With LDA, we obtain for a neutral Si interstitial in SnSiGe2 [P3m1] (36-atom cell) a DOS within ~0.4 eV of EF of 0.198 states/eV per atom.
With PET-MAD-S 1.6 (machine-learned potential), we obtain for Hf3TaTi4Si8 [Pm] a VRH shear modulus G of 94.77 GPa, an E_VRH of 233.8 GPa and an isotropic Poisson ratio (VRH) of 0.234.
With optB88-vdW, we obtain for the Mo_W defect (next to 5 S and 1 Se) in W₃S₅Se [Cm] (1/9 substitution) a substitutional energy of -0.19 eV.
With PET-OMat-S (machine-learned potential), we obtain for ordered Mg₀.₅Cd₀.₅ZrNi₂In [Amm2] a VRH shear modulus G of 37.58 GPa, an E_VRH of 100.3 GPa and a max. Γ phonon freq. (computed cell) of 245.8 cm-1.
With B3LYP, we obtain for the V_As× defect (site 1 of 6) in GaAl₂As₃ [Cm] (36-atom simulation cell) (remark: doubtful) a total spin moment per cell of 0.500 μB and a maximum spin magnetic moment on a single atom of 0.063 μB.
Calculations on the V_Co× defect (next to 11 Al and 1 Co) in Co₃Al₈ [C2/m] (33-atom simulation cell) with LDA yield an avg. 1NN radial relaxation around the defect (+ outward, − inward) of 0.024 angstrom and a maximum displacement of a host atom from its unrelaxed position of 0.133 angstrom.
With PBE, we obtain for YCu [Pm3̄m] a volume per atom of 21.1 Å³ per atom.
Calculations on a sheet of 2H β-gallium selenide (4L) with PBE+D3(BJ) yield a calculated bandgap of 1.16 eV. As measured, GaSe (P63/mmc) has a band gap of 2.3 eV (film, 3 layers, 77 K, scanning tunnelling spectroscopy).
With SevenNet-0 (machine-learned potential), we obtain for the Cd_Ga defect in CuAu-ordered In₀.₅Ga₀.₅Sb (1/8 substitution) a substitutional energy of 0.04 eV.
With PBE, we obtain for the Au_Ni defect in MnNiTi₂O₆ [R3] (1/4 substitution) a total spin moment per cell of 13 μB and a maximum spin magnetic moment on a single atom of 3.738 μB.
With r2SCAN, we obtain for scandium phosphate(100) [I4̄] (14.3 Å slab) a valence band maximum below the vacuum level of 7.06 eV.
Calculations on the (100) surface of CsInSe3 [P21/c] (8.0 Å film) with LDA yield a calculated bandgap of 1.66 eV.